First-principles data

At the the Bethe-Salpeter equation for an X-ray absorption spectrum (on r2SCAN's bands) level, TiSn2O6 [P42/mnm, tetragonal] (remark: at one of O's 2 sites) shows an O K-edge XANES first-peak cross section (BSE) of 0.76 Mb.
According to r2SCAN+rVV10, the Tl2CeSe3(20-1) surface [P21/m, monoclinic] has a specific surface energy of 0.28 J/m2.
When Sb2Se2S (alloy, Pnma) is measured, the band gap is 1.25 eV (nanostructure, optical absorption). At the G0W0@r2SCAN level, Sb2Se2S [R-3m, rhombohedral] (start: r²SCAN) shows a G0W0-corrected r2SCAN minimum direct band gap of 0.58 eV and a G₀W₀/r²SCAN gap difference Eg(direct) − Eg(fundamental) of 0.00 eV.
At the HSE06 level, TiSiO4 [I41/amd] shows a net magnetization of 0.00 Bohr magnetons per atom.
At the HSE06 level, Ba2HgO3 [R-3m, rhombohedral] shows a calculated direct band gap of 3.56 eV, a bandgap calculated with spin–orbit coupling (SOC) of 3.48 eV, a ρ_calc of 6.39 g/cm^3 and an energy relative to competing phases of 10 meV/atom.
According to rev-vdW-DF2, Pt2B [P63/mmc, hexagonal] has a net magnetization of 0.00 Bohr magnetons per atom.
At the r²SCAN level, Mg2InCr3S8 [R-3m, rhombohedral] shows a ρ_calc of 3.46 g/cm^3, an energy relative to competing phases of 18 meV/atom and a cohesive energy per atom of 4.03 eV per atom.
When BaTi2O5 (C2) is measured, the optical gap is 3.4 eV (roughly, at an unstated temperature, from the optical absorption edge, on a single crystal). According to r2SCAN+rVV10, BaTi2O5 [C2, monoclinic] has a calculated bandgap energy of 2.54 eV.
According to r²SCAN, YScO2 [R-3m, rhombohedral] has a ρ_calc of 4.12 g/cm^3.
According to a learned potential, at 300 K with vibrations, on a structure that the potential relaxed and DFT didn't, Co3Be2B [Cmmm, orthorhombic] has a vibrationally corrected equilibrium volume at room temperature (machine learning interatomic potential) of 8.30 A^3/atom.
At the r²SCAN level, MgS [F-43m] shows a max. principal κL (300 K, BTE, r2SCAN) of 43.36 W/m·K.
According to r2SCAN, Reuss's bound at 300 K, Sr6Mg23 [Fm-3m, cubic] has a r2SCAN-calculated K_Reuss at room temperature of 27.8 GPa.
According to Boltzmann equation in r2SCAN, Ra4ZrO6 [R-3c, rhombohedral] has a proportion of κL due to wave-like phonon tunnelling at room temperature (Boltzmann equation, r2SCAN) of 17.58 %, a ratio of κL in the most conductive direction to that in the least conductive at room temperature (Boltzmann transport, r²SCAN) of 1.49, a lattice thermal conductivity along the least conductive direction at room temperature (r2SCAN) of 1.44 W/m·K, an average phonon broadening relative to mode frequency at room temperature from the BTE with the r2SCAN functional of 3.60 % and an isotropic average of the lattice thermal conductivity tensor at room temperature (Boltzmann transport, r2SCAN meta-GGA) of 1.68 W/m·K.
According to r2SCAN+rVV10, Na8Ag3 [R-3m, rhombohedral] has a cell volume per atom of 25.4 A^3/atom.
According to r²SCAN, Pr3Pd2Ge3 [Cmcm, orthorhombic] has a modulus of elasticity in shear of 40 GPa and an elastic modulus of 102 GPa.
At the r²SCAN level, ordered Hg0.5Zn0.5Se0.5S0.5 [R3m, rhombohedral] shows a ρ_calc of 6.44 g/cm^3, an energy relative to competing phases of 77 meV/atom and a cohesive energy per atom of 2.40 eV per atom.
According to r²SCAN, YPdGa [Pnma] has a net magnetization of 0.00 Bohr magnetons per atom.
According to r²SCAN, the HfNb2C3(110) surface [I4/mmm, tetragonal] has a specific surface energy of 1.63 J/m2.
At the r²SCAN level, V2NiAs3 [C2/m, monoclinic] shows a largest atomic magnetic moment of 1.45 Bohr magnetons, a μ_0M_s of 0.00 T, a magnitude of the spin polarization at the Fermi level of 0.00 % and an energy advantage of parallel spin alignment over the best alternative arrangement of -69 meV per magnetic atom.
At the r2SCAN+DMFT at 600 K with a fixed double counting, paramagnetic, with an assumed rate for phonons level, Fe2CoB2 [P4/mbm] shows a DMFT resistivity in the paramagnetic state at 600 K of 87 micro-ohm cm.
According to Meep, on r2SCAN+rVV10, Cu2GeTe2Se [Imm2] has a WGP extinction ratio at 365 nm of 23.2 dB and a 365 nm transmittance as a wire-grid polarizer of 68 %.
At the r2SCAN+rVV10 level, the ZnSiAsP(102) surface [I212121, orthorhombic] shows an ionization potential (IP) of 5.45 eV.
According to r2SCAN with independent particles and G0W0's gap, at long wavelengths, Sr6HfO8 [Fm-3m, cubic] (gap: G0W0, wavelength: 193, thickness: 500) has a n(0) (IPA) of 1.77 and a long-wavelength birefringence in the independent-particle approximation of 0.000.
At the linear response in r2SCAN level, BaPd2Ga [Pmmn, orthorhombic] shows an EPC constant λ calculated with r2SCAN of 0.25.